First-principles data

## MnN2V (space group C2/m)
r2SCAN results
magnetic moment: 0.00 μB per atom

## Br2CsF (space group P21/m)
r2SCAN+rVV10 results
bulk modulus B: 13 GPa

## MgMn4Te5 (space group Cmcm)
r2SCAN+rVV10 results
magnetic moment: 0.00 μB per atom

## soluble anhydrite (CaO4S) (space group P6222)
PBE results
mass density: 2.47 g/cm3
energy above the lowest-energy combination of other phases: -206 meV/atom
atomization energy per atom: 5.09 eV/atom
observed: density 2558 kg/m³, or 2.558 g/cm³ (γ (soluble anhydrite), hexagonal, may retain under 0.05 H2O, X-ray density); CaO4S (Cmcm): cohesive energy 2887.8 kJ/mol (298 K, standard enthalpy of atomisation)

## ZrRhBi (space group F-43m)
r2SCAN results
volume: 21.9 Å3/atom

## Co5Fe4Ga (space group C2/m)
r2SCAN results
magnetic moment: 2.00 μB per atom

## Au2Y (space group Fd-3m)
PBE results
magnetic moment: 0.00 μB per atom

## Ni3O4 (space group C2/m)
r2SCAN+U results
volume: 9.8 Å3/atom

## KNO3Si2 (space group P21)
r2SCAN results
mass density: 2.54 g/cm3
energy above the lowest-energy combination of other phases: -6 meV/atom
atomization energy per atom: 5.77 eV/atom

## rhombohedral Ca3O5Si (space group R3m)
r2SCAN results
magnetic moment: 0.00 μB per atom

## B2CaF4O2 (space group Fdd2)
PBE results
magnetic moment: 0.00 μB per atom

## Cs6MgSi8 (space group Pa-3)
r2SCAN results
magnetic moment: 0.00 μB per atom

## Al2CrGaO6 (space group Cm)
r2SCAN+U results
largest local moment: 2.38 μB
magnetisation μ_0M: 0.00 T
energy of the lowest non-ferromagnetic order relative to the ferromagnetic state: -8.9 meV per magnetic atom

## As2Cs5Cu (space group R-3m)
HSE06 results
theoretical bandgap: 1.50 eV

## LuBiF6 (space group P-6)
PET-MAD, harmonic (on a structure that the potential relaxed and DFT didn't) results
minimum optical mode frequency at Γ from a machine-learning force field (MLFF, imaginary modes negative): 76 1/cm
ω_max(Γ) (MLIP, no LO-TO splitting): 445 1/cm
lowest vibrational wavenumber among modes that double the unit cell (machine-learned force field, negative when imaginary): 35 1/cm
wavenumber of the largest imaginary mode from a machine-learned force field (written as negative, 0 if absent): 0 1/cm
maximum phonon frequency (machine-learning potential): 451 1/cm
mean phonon frequency ⟨ω⟩ (MLIP): 240 1/cm

## Ho2O2Se (space group P-3m1)
PBE results
remark: 4f moments left out
magnetic moment: 0.00 μB per atom

## CuMnSbSe4 (space group P222)
r2SCAN results
volume: 25.8 Å3/atom

## AgF4 (space group R-3)
PBE results
mass density: 3.73 g/cm3
energy above the lowest-energy combination of other phases: 41 meV/atom
atomization energy per atom: 2.21 eV/atom
density of states at the Fermi energy: 1.07 per eV per atom

## ClRhS (space group P-3m1)
r2SCAN+D4 results
formation energy from the elements: -0.79 eV/atom

## TlInSb2O8 (space group Imm2)
r2SCAN+rVV10 results
volume: 12.5 Å3/atom

## CdCoO6Tc2 (space group Pmc21)
r2SCAN+U results
volume: 10.9 Å3/atom

## CaCu2S4Si (space group Pmn21)
r2SCAN results
volume: 19.9 Å3/atom

## Fe2H14Mg3 (space group Pm)
r2SCAN results
mass density: 2.40 g/cm3
atomization energy per atom: 2.63 eV/atom

## F4HgSr (space group I41/amd)
r2SCAN+rVV10 results
volume: 15.0 Å3/atom

## BaNiP2 (space group Cmcm)
r2SCAN results
mass density: 4.84 g/cm3
energy above the lowest-energy combination of other phases: 29 meV/atom
atomization energy per atom: 4.27 eV/atom

## F3Hg3O2Tl (space group R-3m)
r2SCAN+rVV10 results
mass density: 10.01 g/cm3
energy above the lowest-energy combination of other phases: 40 meV/atom
atomization energy per atom: 2.59 eV/atom

## AlCl6Y (space group P312)
r2SCAN+rVV10 results
formation energy from the elements: -2.24 eV/atom

## GaGd2Ir3 (space group R-3m)
r2SCAN results
formation energy from the elements: -0.85 eV/atom

## BaFS (space group C2/m)
HSE06 results
theoretical E_g (direct): 3.68 eV
observed: band gap 2.7 eV (optical reflectance)

## Co2NbGa (space group Fm-3m)
r2SCAN+rVV10 results
magnetic moment: 0.50 μB per atom
observed: saturation moment per atom 0.347 μB (at 4.2 or 5 K)

## CoF6Tl3 (space group R-3m)
r2SCAN+U results
magnetic moment: 0.00 μB per atom

## ScHfWReC4 (space group P3m1)
r2SCAN results
formation energy from the elements: -0.48 eV/atom